- Nb$_{4}$O$_{15}$Sr$_{5}$ (No. 165): RPBE theoretical lowest direct bandgap 2.98 eV; vs expt.: optical gap 4.04 eV (at an unstated temperature, from the onset of diffuse reflectance, on a powder)
- rock-salt BaTe (No. 225), on the r2SCAN+rVV10 structure: G₀W₀@r2SCAN, plus r2SCAN's shift by spin-orbit coupling theoretical lowest direct bandgap 3.16 eV
- BiO$_{12}$Pb$_{3}$V$_{3}$ (No. 9): RPBE theoretical lowest direct bandgap 2.80 eV
- Tm2S3 (Ia-3): r2SCANh (remark: 4f levels left out) theoretical lowest direct bandgap 3.22 eV
- cerussite (CO$_{3}$Pb) (No. 62): HSE06, corrected for spin-orbit coupling theoretical lowest direct bandgap 4.60 eV; vs expt.: band gap 4.4 eV
- AuITe (No. 14): r2SCAN-L theoretical lowest direct bandgap 1.08 eV; vs expt.: optical gap 0.9 eV (approximate value, spectral reflectance)
- InKSe$_{2}$ (No. 15): BLYP theoretical lowest direct bandgap 1.23 eV; vs expt.: InKSe2 (C2/c): band gap 2.71 eV (film, UV/visible spectroscopy)
- α-Hg$_{3}$K$_{2}$S$_{8}$Sn$_{2}$: HSE06, corrected for spin-orbit coupling theoretical lowest direct bandgap 2.91 eV
- tetragonal GeO$_{2}$: HSE06+D3 theoretical lowest direct bandgap 4.04 eV; vs expt.: band gap 4.68 eV (rutile, 10 K, optical absorption)
- B6P (R-3m), on the r2SCAN structure: HLE17 theoretical lowest direct bandgap 3.14 eV
- BH$_{4}$K (No. 137): PBE0 theoretical lowest direct bandgap 8.18 eV
- Bi$_{2}$MnTe$_{4}$ (No. 166): HSEsol theoretical lowest direct bandgap 1.08 eV; vs expt.: band gap 0.17 eV (single crystal, 30 K, infrared interband onset)
- BiCdClO$_{2}$ (No. 11): B3LYP (remark: it relaxed far from the starting structure) theoretical lowest direct bandgap 4.41 eV
- tetragonal BaMoO$_{4}$, on the r2SCAN structure: r2SCAN0 theoretical lowest direct bandgap 6.65 eV; vs expt.: optical gap 4.43 eV (at an unstated temperature, by optical absorption, on a single crystal)
- CdCsSe$_{3}$Tb (No. 63): HSE (remark: 4f levels left out) theoretical lowest direct bandgap 3.06 eV; vs expt.: band gap 2.67 eV (single crystal, (010) face)
- γ(H)-Bi$_{2}$MoO$_{6}$: HSE theoretical lowest direct bandgap 4.07 eV